C16H18 (C2/c): calculated and measured properties

Volume. Measurements give 9.17 Å³/atom (293 K, diffraction) and 8.36 Å³/atom (123 K, diffraction). Calculations give 7.94 Å³/atom with r²SCAN+rVV10.